Ca₂AuAs (Fm3̄m), +3% equibiaxial strain in (110), other strain components zero
functional: PBEsol
remark: doubtful: the gap is so narrow that the bands may be crossed or inverted
calculated smallest direct gap: 0.083 eV

YCuSe₂ (P2₁/c)
functional: PBEsol
distance from selenium to the closest atom in its first coordination shell: 2.406 angstrom
longest Se–neighbour distance in the first coordination sphere: 2.551 angstrom

Ga₃AsSb₂ (P3m1)
functional: PBEsol
calculated band gap: 0.00 eV

MoTe2, sheet
functional: HSEsol
calculated smallest direct gap: 1.746 eV

NbW₂C₃ (P6̄m2), P3m1 chemical order, 33% hetero-pairs
functional: WC
remark: doubtful: it includes the strain energy of another functional's geometry
energy relative to the P3m1 ordering with 17% unlike pairs: -440.5 meV per atom

ordered Mg₀.₅Zn₀.₅O (P4̄m2)
functional: PBE
a: 3.284 angstrom
c-axis lattice parameter: 4.551 angstrom
mass density: 4.117 g/cm^3
average nearest-neighbor distance ⟨dNN⟩: 1.991 angstrom
minimum distance from Zn to any other atom: 2.011 angstrom

B2NP (P3m1)
functional: PBEsol0
calculated band gap: 1.68 eV

BiSbTe₃ (Cm)
functional: PBE+D3(BJ)
ΔHf: -0.12 eV per atom

TiTaCo6 (P4/mmm), -3% uniaxial strain along [100]
functional: PBEsol
average DOS within approximately ±0.2 eV of the Fermi level: 1.123 states/eV per atom
total energy per atom referenced to zero strain: 7.831 meV per atom
axial stress under uniaxial loading (tensile positive): -7.130 GPa

rutile HfO2 (P42/mnm)
functional: RPBE
remark: doubtful: it includes the strain energy of another functional's geometry
total energy with respect to the Pca21 structure: -32.47 meV per atom

orthorhombic tridymite (silicon(IV) oxide) (C222₁), +1% biaxial strain parallel to (001)
functional: BKS (force field)
lowest zone-center optical phonon frequency (negative if imaginary): 35.63 cm-1

Ba₂ZrVS₆ (P3̄m1), keeping the Sr₂ZrVS₆ lattice
functional: optB86b-vdW
average DOS within approximately ±0.2 eV of the Fermi level: 0.370 states/eV per atom
spin polarisation near the Fermi level: 51.59 %
maximum local spin moment: 0.463 μ_B

Mn₂AlBi₃ (P6̄m2), under 9 GPa
functional: PBEsol
a: 4.330 angstrom
c-axis lattice parameter: 7.651 angstrom
mass density: 10.21 g/cm^3
average nearest-neighbor distance ⟨dNN⟩: 2.625 angstrom
mean radius of the first coordination shell around the bismuth site: 2.968 angstrom

icosahedral boron arsenide (B₆As)
functional: HSE06@PBE
calculated smallest direct gap: 3.429 eV
measured: B6As (R-3m): smallest direct gap = 3.46 eV (film, room-temperature spectroscopic ellipsometry)

ordered Ta₀.₅Nb₀.₅Te₂, two-dimensional (2D) nanosheet
functional: RPBE
WF: 4.92 eV

Au3Ag2Sn (C2/m), -1.5% biaxial strain in the (001) plane
functional: r2SCAN
average volume per atom: 18.3 A^3/atom

diantimony trisulfide (Sb₂S₃), two-dimensional (2D) nanosheet, in-plane εxx = εyy = +1%
functional: HSE06
calculated band gap: 2.03 eV

Cs₃KRb₂Cl₃Br₃ (Cmm2), +1.2% biaxial strain parallel to (010)
functional: PBE
remark: doubtful
directionally averaged hole effective mass (harmonic mean): 1.697 m0

ordered PtGe₀.₅Si₀.₅ (Pmc2₁), +1.5% biaxial strain parallel to (001)
functional: r2SCAN
a: 3.716 angstrom
cell parameter along the b axis: 6.142 angstrom
c-axis lattice parameter: 5.613 angstrom
mass density: 12.72 g/cm^3
average nearest-neighbor distance ⟨dNN⟩: 2.432 angstrom
distance from platinum to the closest atom in its first coordination shell: 2.383 angstrom

GeBi2Te4, sheet
functional: PBEsol
average nearest-neighbor distance ⟨dNN⟩: 3.001 angstrom
separation of the outermost nuclei along the surface normal: 11.13 angstrom
a: 4.262 angstrom
mean distance between the bismuth site and the 6 closest atoms: 3.129 angstrom

lead metagermanate (PbGeO₃) (Pm3̄m), -1% [001] uniaxial strain
functional: HSE06
calculated smallest direct gap: 3.004 eV

ordered MoS₀.₂₅Se₁.₇₅ (Pm), +3% biaxial strain parallel to (001)
functional: GFN1-xTB (tight binding)
remark: doubtful: it relaxed to a cell whose proportions differ from the given one's by over 8%
CBM effective mass: 0.92 m0

GaAl2P3 (P3m1)
functional: PBE
C33: 163.2 GPa
C44: 42.74 GPa

W3MoS8 (Imm2), -3% biaxial strain in the (010) plane
functional: PBE+D3(BJ)
longest Mo–neighbour distance in the first coordination sphere: 2.387 angstrom
ε⊥ (normal to the (010) plane): 1.011 %

tin(II) oxide (SnO) (Pmn2₁)
functional: PET-OMat-S+D3(BJ) (machine-learned potential)
average volume per atom: 18.1 A^3/atom
measured: SnO (P4/nmm): volume = 17.48 Å³/atom (diffraction)

Sr₂AsNbO₆ (P4/mmm)
functional: PBE
mass density: 5.356 g/cm^3
average nearest-neighbor distance ⟨dNN⟩: 2.159 angstrom
a: 4.069 angstrom
c-axis lattice parameter: 8.220 angstrom
mean distance between the arsenic site and the 6 closest atoms: 2.074 angstrom

bismuth sulphide (Bi₂S₃), two-dimensional (2D) nanosheet, keeping the Bi₂Se₃ lattice
functional: PBEsol+D3(BJ)
E_vac − E_CBM: 5.62 eV

Ru₂FePb (Fm3̄m)
functional: r2SCAN
average Fermi velocity: 4.505 10⁵ m/s
maximum local spin moment: 3.299 μ_B

NbWO4 (P-6m2)
functional: PBE+D3(BJ)
average volume per atom: 11.9 A^3/atom

ordered W₀.₅Mo₀.₅S₂, two-dimensional (2D) nanosheet, keeping the WMoSe₄ lattice
functional: r2SCAN
E_vac − E_CBM: 4.90 eV

ordered GeS₀.₂₅Se₀.₂₅Te₀.₅ (Pm)
functional: rev-vdW-DF2
a: 4.556 angstrom
cell parameter along the b axis: 3.991 angstrom
c-axis lattice parameter: 11.15 angstrom
mass density: 5.377 g/cm^3
average nearest-neighbor distance ⟨dNN⟩: 2.626 angstrom
β (conventional cell): 90.53 degrees

Bi₂Sb₄Se₆Te₃, two-dimensional (2D) nanosheet, in-plane εxx = εyy = +1.2%
functional: PBE
average nearest-neighbor distance ⟨dNN⟩: 2.903 angstrom
separation of the outermost nuclei along the surface normal: 7.186 angstrom
distance from tellurium to the closest atom in its first coordination shell: 3.192 angstrom
longest Te–neighbour distance in the first coordination sphere: 3.254 angstrom